First-principles data

[vdW-DF-C09] K₂ZnTe₂ (C2/c), neutral vacant zinc site, 30-atom supercell (remark: doubtful: the moment doesn't fit the electron count, so bands are partly filled on this k-mesh): calculated largest gap near E_F = 2.035 eV, calculated E_gap (HOMO-LUMO) = 0.000 eV; vs experiment: undoped K2ZnTe2 (Ibam): band gap 3.0 eV (powder, optical)
[DFT-PBEsol] Ce₂CuO₄ (I4/mmm): volume per atom = 13 Å^3/atom
[DFT-r2SCAN] YBr₃, neutral antisite bromine on the yttrium sublattice in a sheet, 32-atom supercell: EA = 6.8 eV
[DFT-PBEsol] Mg₃VRh₄(110) surface (P4/mmm), d_slab = 4.3 Å: surface formation energy = 1.7 J m⁻²
[DFT (LDA)] Y3PdZn2 (P4/mmm), (110) surface, 9.9 Å film: electronic density of states near the Fermi level (within about 0.2 eV) = 0.854 states/eV per atom
[DFT-PBEsol] ordered Ta₂W₀.₅Mo₀.₅(110) surface (P4/mmm), d_slab = 9.1 Å: calculated band gap = 0.0 eV
[DFT-HSE06] YIr₂GaSi (P4/nmm), scandium dopant on an yttrium site, 1 in every 8 substituted: energy of substitution = 0.1 eV
[r²SCAN+rVV10] Ni2In3 (P-3m1), Ir substituting for Ni, 1 in 12: electronic density of states near the Fermi level (within about 0.4 eV) = 0.339 states/eV per atom